Simulation summary

Q: What does PBE+rVV10L give for a sheet of Sn2SSe (P21/m) (2 layers)?
A: The calculated band gap Eg is 0.67 eV.

Task: estimate the HSE06 result for the (110) surface of CrTaO4 (I41md) (9.3 Å film).
Answer: calculated band gap Eg 3.59 eV
In the lab, bulk CrTaO4 (alloy, P42/mnm) shows a band gap of 2.82 eV (UV-vis diffuse reflectance).

Q: What does PBE give for the (1 1 0) La1 O1 surface (Fm-3m, no. 225) (9.0 Å slab)?
A: The calculated band gap Eg is 0.00 eV.
As measured, bulk La1 O1 (NaCl type, Fm-3m) has a band gap of 0 eV (metallic, no gap).

Task: estimate the PBEsol result for PdCu5 (C2/m).
Answer: calculated band gap Eg 0.00 eV

Q: What does optB88-vdW give for the (11-20) Al1 N4 Sc3 surface (R-3m, no. 166) (6.2 Å slab)?
A: The calculated band gap Eg is 1.22 eV.

Q: What does PBE give for Ga1 N5 Sc4 (C2/m, no. 12)?
A: The calculated band gap Eg is 0.42 eV.

Q: What does HSE06@PBE give for Hg1 Mg1 Se2 (P3m1, no. 156)?
A: The calculated band gap Eg is 1.09 eV.

Task: estimate the LDA result for a 2D sheet of I1 In1 (Cmcm, no. 63) (2-layer-thick film).
Answer: calculated band gap Eg 1.66 eV

Task: estimate the PW91 result for MgCu2-type LaAl2.
Answer: calculated band gap Eg 0.00 eV
Experiment gives it a band gap of 0 eV (a metal, no gap).

Q: What does HSE06 give for a 2D sheet of Mo1 S1 Te1?
A: The calculated band gap Eg is 1.50 eV.

Task: estimate the PBE result for Ba1 O1 Pb1 Sr2 (P4/mmm, no. 123).
Answer: calculated band gap Eg 0.00 eV

Task: estimate the LDA result for the (0 0 1) Ag1 Cu1 Sn1 surface (I4/mmm, no. 139) (6.3 Å slab).
Answer: calculated band gap Eg 0.00 eV

Task: estimate the PBE0@PBE result for a 2D sheet of Janus SnSSe (P3m1, no. 156) (3-layer-thick film).
Answer: calculated band gap Eg 2.00 eV
Experiment gives SnSSe (alloy, P-3m1) a band gap of 1.59 eV (nanostructure, diffuse reflectance).

Q: What does PBE give for Bi2O2Se (I4/mmm)?
A: The calculated band gap Eg is 0.51 eV.

Task: estimate the PBEsol result for Al1 In1 N10 Sc6 Y2 (Pm, no. 6).
Answer: calculated band gap Eg 0.30 eV

Task: estimate the PBEsol+D3(BJ) result for Hg1 S5 Zn4 (R3m, no. 160).
Answer: calculated band gap Eg 1.05 eV

Task: estimate the r²SCAN+rVV10 result for the (010) surface of Mg2HgZnO4 (Amm2) (12.0 Å film).
Answer: calculated band gap Eg 0.85 eV

Q: What does LDA give for the (11-20) C1 Si3 surface (R3m, no. 160) (9.9 Å slab)?
A: The calculated band gap Eg is 0.00 eV.

Task: estimate the PBEsol result for O5 Ta2 (Cmmm, no. 65).
Answer: calculated band gap Eg 2.13 eV
In experiments on O5 Ta2 (phase not stated), the band gap is 4.0 eV (n-type).

Q: What does PBE0 give for the (100) surface of AlGaN2 (P-4m2) (11.0 Å film)?
A: The calculated band gap Eg is 4.02 eV.

Task: estimate the PBE result for HfTiSe2Te2 (P2/m).
Answer: calculated band gap Eg 0.00 eV

Task: estimate the HSEsol result for quartz (SiO2) (P3_221, no. 154).
Answer: calculated band gap Eg 7.34 eV
As measured, it has a band gap of 9.0 eV (quartz, approximate).

Q: What does r²SCAN0 give for In5GaAs2P4 (P1)?
A: The calculated band gap Eg is 2.01 eV.

Task: estimate the PBEsol result for the (10-10) Al3 In1 N6 Sc2 surface (P31m, no. 157) (4.9 Å slab).
Answer: calculated band gap Eg 1.63 eV

Q: What does HSE06@PBE give for Bi1 Sb3 Se1 Te5 (Cm, no. 8)?
A: The calculated band gap Eg is 0.61 eV.

Task: estimate the PBEsol result for the (0 0 1) surface of baddeleyite (ZrO2) (5.2 Å slab).
Answer: calculated band gap Eg 3.96 eV
In the lab, bulk ZrO2 (monoclinic, P21/c) shows a band gap of 5.83 eV (direct).

Task: estimate the PBE+D3(BJ) result for β-GaSe (P63/mmc).
Answer: calculated band gap Eg 0.85 eV
Experimentally, it has a band gap of 2.09 eV (hexagonal).

Task: estimate the HSE06 result for Ge1 Hf5 N8 (Pm, no. 6).
Answer: calculated band gap Eg 2.33 eV

Task: estimate the HSE06@PBE result for the (1 1 0) Ga1 P1 surface (5.8 Å slab).
Answer: calculated band gap Eg 0.99 eV
In experiments on bulk Ga1 P1 (zincblende, F-43m), the band gap is 2.3 eV (300 K).

Task: estimate the HSE06@PBE result for the (1 1 0) F6 Ge1 K1 Na1 surface (F-43m, no. 216) (11.7 Å slab).
Answer: calculated band gap Eg 7.58 eV

Q: What does r2SCAN give for a 2D sheet of Bi1 Ge1 Sc1 Te4 (R3m, no. 160) (2-layer-thick film)?
A: The calculated band gap Eg is 0.00 eV.

Q: What does PBE0@PBE give for Cd1 Mg4 O6 Zn1 (Pm, no. 6)?
A: The calculated band gap Eg is 4.77 eV.